compound; symmetry; system; experiment; method; result
rock-salt CsCl; Fm-3m; -; CsCl (Pm-3m): electronic permittivity = 2.67; PBEsol; mean clamped-ion dielectric constant 2.504
gamma-GaSe; R3m; ε_biax = +3% in the (0001) plane; unstrained GaSe (P63/mmc): volume = 24.13 Å³/atom (diffraction); PET-MAD-S 1.6+D3(BJ) (machine-learned potential); volume per atom 25.3 A^3/atom